Computed values

r²SCAN+rVV10 run on Ni-Cu-Al compound Ni2CuAl5 [R3m], (11-20) surface plane, slab thickness = 4.2 Å finished: electron work function = 4.46 eV
r2SCAN meta-GGA run on magnesium yttrium copper silicide (Mg3Y3CuSi2) [P-62m] finished: cell parameter a = 7.190 Å, c-axis length = 4.265 Å, ρ = 3.994 g/cm³, average nearest-neighbour interatomic distance = 2.837 Å, minimum atomic pair distance r_min = 2.754 Å
HSE06 hybrid DFT run on Sn4Ge11Si [P3m1], neutral Ge vacancy (site 9 of 11), 48 atoms/cell (remark: doubtful: a label or description may not fit the structure that was computed) finished: density of states N(E) averaged over approximately E_F ± 0.4 eV = 0.132 states/eV per atom
r2SCAN meta-GGA run on indium gold antimonide (InAuSb2) [P3m1], (11-20) surface plane, slab thickness = 6.4 Å finished: surface energy per unit area = 0.25 J m-2
vdW-DF-cx run on Ca6GaAl [I4/mmm], (100) surface, 13.1 Å film (remark: doubtful: it includes the strain energy of another functional's geometry) finished: surface energy per unit area = 0.79 J m-2
MS0 run on scheelite-type ZrSiO4, substitutional In on the Si site, 1 out of 10 finished: calculated max. energy gap near E_F = 4.674 eV, calculated E_gap (HOMO-LUMO) = 0.000 eV; vs lab value: undoped ZrSiO4 (amorphous): band gap 6.0 eV
HSE06 hybrid DFT run on Ca-Mg-Cu compound CaMg5Cu2 [Immm], (010) surface plane, slab thickness = 4.1 Å finished: electron work function = 3.11 eV
DFT-LDA run on Cu-Sn compound CuSn2 [Pnma], (001) surface plane, slab thickness = 17.6 Å finished: electron work function = 4.68 eV
r²SCAN+SOC run on Ti-Au-Al compound Ti3AuAl2 [Cmmm], (010) surface plane, slab thickness = 5.9 Å finished: density of states N(E) averaged over approximately E_F ± 0.2 eV = 1.278 states/eV per atom
r2SCAN meta-GGA run on CsNaPo [P4/nmm], (100) surface, 8.0 Å film finished: electron affinity (EA) = 2.16 eV
PET-OMat-S (machine-learned potential) run on Al6As5Sb [Pmm2], neutral Al vacancy (site 2 of 4), 48-atom cell, from the pure elements finished: defect formation enthalpy ΔH_f = 3.80 eV
DFT (PBEsol) run on Au5Cu, (010) film, about 8 Å thick ({11-20} on the underlying hexagonal axes), with Pd for the outermost Au finished: electron work function = 4.98 eV
r²SCAN-L run on Sc-Pd-Ga compound Sc4PdGa3 [Pmm2], neutral antisite Sc on the Ga sublattice (site 2 of 3), 32 atoms/cell finished: density of states N(E) averaged over approximately E_F ± 0.4 eV = 0.821 states/eV per atom
WC run on Ti2Co3Ga [P-3m1], (10-10) surface, 10.6 Å film (remark: doubtful: it includes the strain energy of another functional's geometry) finished: surface energy per unit area = 2.82 J m-2
LC-ωPBE run on A-type La2O3, substitutional Br on the O site (4-fold site), 1 out of 27 (remark: doubtful) finished: total spin magnetic moment of the cell = 1 Bohr magnetons
SOGGA run on U2SbN2 [I4/mmm] finished: V/N = 17.3 Å³/atom; vs lab value: volume 18.67 Å³/atom (diffraction)
r²SCAN+D3(BJ)-ATM run on Sc-Cu-Al compound Sc5Cu4Al [P4/mmm], (101) surface plane, slab thickness = 12.6 Å finished: surface energy per unit area = 1.92 J m-2
DFT (PBEsol) run on Mg-Ti-Rh compound Mg3TiRh4 [R-3m], (11-20) surface plane, slab thickness = 10.9 Å finished: density of states N(E) averaged over approximately E_F ± 0.2 eV = 0.492 states/eV per atom
DFT (PBEsol) run on Sc-Rh-Ag compound Sc5RhAg4 [P4/mmm], (101) surface plane, slab thickness = 9.7 Å finished: electron work function = 3.61 eV
DFT (PBEsol) run on gallium aluminum nitride (GaAl4N5) [I-4] finished: lowest Γ-point phonon frequency excluding acoustic modes (imaginary reported as negative) = 246.0 cm⁻¹, mean clamped-ion dielectric constant = 4.840, zero-frequency electronic refractive index (directional average) = 2.200, n_e − n_o = -0.001
r2SCAN meta-GGA run on Pd4Ag [C2/m], Cu substituting for Pd (next to 4 Ag and 8 Pd), 1 in 28 finished: density of states N(E) averaged over approximately E_F ± 0.4 eV = 1.305 states/eV per atom
GAM run on AgCu2SbTe4 [I-42m], substitutional As on the Te site, 1 out of 20 finished: ΔE_sub = 0.75 eV
SevenNet-0 (machine-learned potential) run on ScGeTaO6 [P42nm] finished: V/N = 11.3 Å³/atom
HSE06 hybrid DFT run on VOF [Pnma], (100) surface plane, slab thickness = 10.5 Å finished: maximum site-projected spin moment = 1.719 Bohr magnetons